bismuth sesquioxide (Bi$_{2}$O$_{3}$) (space group P-3m1) was studied in r²SCAN+D3(BJ), where its volume per atom equals 15.1 Å^3/atom. Experimentally, Bi2O3 (P-421c) has a volume of 16.91 Å³/atom (diffraction). Cu15Al4 (space group P4/mmm) (-3% biaxial strain in the (001) plane) was studied in DFT-r2SCAN, where its volume per atom equals 12.0 Å^3/atom. Within PET-MAD-S 1.6 (machine-learned potential), disodium trisulfide (Na$_{2}$S$_{3}$) (space group Cmc2$_{1}$) is found to have a volume per atom of 21.3 Å^3/atom. Li4TaBiNb2O12 (space group R3) (+3% uniaxial strain along [0001]) was studied in r²SCAN+D3(BJ), where its volume per atom equals 10.8 Å^3/atom. Within DFT-PBE, V9Ge2Si (space group P-4m2) is found to have a volume per atom of 13.3 Å^3/atom. B2 nickel monoaluminide (space group Pm-3m) was studied in DFT (LDA), where its volume per atom equals 11.2 Å^3/atom. When NiAl (Pm-3m) is measured, the volume is 11.96 Å³/atom (diffraction). Sn$_{3}$Ge$_{5}$ (space group P3m1) was studied in GFN1-xTB (tight binding), where its volume per atom equals 27.5 Å^3/atom. Within DFT-r2SCAN, Hf$_{2}$MoN$_{3}$ (space group Immm) (under 12 GPa) is found to have a volume per atom of 10.7 Å^3/atom. Within DFT-r2SCAN, Ta$_{3}$NbN$_{4}$O$_{4}$ (space group Cm) (biaxial ε$_{∥}$ = +3%, (001) plane) is found to have a volume per atom of 14.1 Å^3/atom. Within PET-OMAD-S+D3(BJ) (machine-learned potential), Y$_{2}$Ga$_{3}$Al$_{2}$N$_{7}$ (space group R3m) is found to have a volume per atom of 10.2 Å^3/atom. GeSSe (space group P-3m1) was studied in DFT (LDA), where its volume per atom equals 20.1 Å^3/atom. Ba$_{3}$HfTi$_{2}$O$_{9}$ (space group Pmm2) (biaxial ε$_{∥}$ = -1.2%, (100) plane) was studied in DFT-PBE, where its volume per atom equals 13.6 Å^3/atom. Within DFT-PBEsol, YSc$_{3}$AlN$_{5}$ (space group Cm) is found to have a volume per atom of 11.3 Å^3/atom. Within BKS (force field), alpha-cristobalite silicon(IV) oxide (space group P4$_{1}$2$_{1}$2) is found to have a volume per atom of 13.2 Å^3/atom. As measured, SiO2 (P41212) has a volume of 14.35 Å³/atom (diffraction). Y$_{3}$Co$_{2}$Sn$_{5}$Ge$_{2}$ (space group Cmmm) was studied in DFT-PBE, where its volume per atom equals 21.9 Å^3/atom. Mo$_{2}$CoNiSi$_{8}$ (space group P2/m) (under 8 GPa) was studied in MACE-MPA-0 (machine-learned potential), where its volume per atom equals 13.5 Å^3/atom. Within RPBE, beta-lithium orthophosphate is found to have a volume per atom of 10.5 Å^3/atom. In experiments on it, the volume is 9.72 Å³/atom (diffraction). Ge3C (space group P3m1) was studied in PET-OMAD-S (machine-learned potential), where its volume per atom equals 16.8 Å^3/atom. Ge$_{2}$STe (space group Cm) (-2.4% [100] uniaxial strain) was studied in DFT-PBE, where its volume per atom equals 24.4 Å^3/atom. CdBe4S5 (space group R3m) was studied in BLYP, where its volume per atom equals 16.9 Å^3/atom. Within DFT-PBE, SrSnHfZrO$_{6}$ (space group R3m) is found to have a volume per atom of 14.7 Å^3/atom. Within DFT-PBEsol, Mg2SnSiN4 (space group Aem2) is found to have a volume per atom of 12.3 Å^3/atom. Within DFT-r2SCAN, Sn$_{3}$GeSi$_{2}$N$_{8}$ (space group Pm) is found to have a volume per atom of 13.5 Å^3/atom. Within LAK, molybdenum monophosphide (MoP) (space group P6$_{3}$/mmc) is found to have a volume per atom of 14.8 Å^3/atom. As measured, MoP (P-6m2) has a volume of 14.35 Å³/atom (diffraction). Within CHGNet 0.3.0 (machine-learned potential), vacancy-ordered double perovskite cesium chlorostannate (space group Fm-3m) (biaxial ε$_{∥}$ = -2%, (001) plane) is found to have a volume per atom of 34.4 Å^3/atom. In experiments on unstrained Cs2SnCl6 (Fm-3m), the volume is 30.77 Å³/atom (diffraction). Within MS2, MnPtAs (space group F-43m) (without spin polarization) is found to have a volume per atom of 16.6 Å^3/atom. Within DFT-PBEsol, KBiHf2O6 (space group Amm2) is found to have a volume per atom of 13.9 Å^3/atom. Within DFT-PBE, ZnV2O6 (space group C2) (+1.6% biaxial strain in the (001) plane) (remark: doubtful: this method may have relaxed the cell to another structure than the given one) is found to have a volume per atom of 14.6 Å^3/atom. Within EAM (force field), CoPd3Ni2 (space group Amm2) (+2% biaxial strain in the (001) plane) is found to have a volume per atom of 13.5 Å^3/atom. Within MACE-MPA-0 (machine-learned potential), Pb$_{3}$Pt$_{2}$S$_{4}$Se (space group Cm) is found to have a volume per atom of 23.5 Å^3/atom. Within MACE-MPA-0 (machine-learned potential), LaFe$_{3}$Si$_{2}$ (space group P6/mmm) (biaxial ε$_{∥}$ = -2.4%, (0001) plane) is found to have a volume per atom of 14.5 Å^3/atom. Within DFT-PBEsol, HfMo$_{2}$N$_{3}$ (space group C2/m) (biaxial ε$_{∥}$ = +2.4%, (010) plane) is found to have a volume per atom of 10.7 Å^3/atom.